Computed values

Crystal & Symmetry & Functional & Result & measured \\
\hline
Lu2(SO4)3 & C2 & r2SCAN+rVV10 & volume 14.6 Å³/atom & - \\
MnGeO4 & Pnc2 & r2SCAN & volume 9.1 Å³/atom & - \\
CrNiRh & Cmmm & r2SCAN & largest atomic moment 2.79 μB; magnetisation 0.00 T; size of the spin polarisation at Fermi level 0.0 %; lead of parallel spins over the best other order -105 meV per magnetic atom & - \\
Br3INb & C2 & DD-r2SCANH with spin-orbit coupling & excess of the least direct gap over the band gap by DD-r2SCANH 0.01 eV & - \\
tantalum monoboride (TaB) & Fm-3m & r2SCAN+rVV10 & volume 12.0 Å³/atom & TaB (Cmcm): volume 11.21 Å³/atom (diffraction) \\
CsF3In & Fm-3m & GW (G0W0@r2SCAN) & calculated band gap 5.65 eV & - \\
CsRbS & F-43m & r2SCAN & calculated least direct gap 2.76 eV & - \\
Cs2PdBr5 & I4/mmm & HSEsol & calculated least direct gap 1.79 eV; density 4.35 g/cm³; energy above competing phases 3 meV/atom & - \\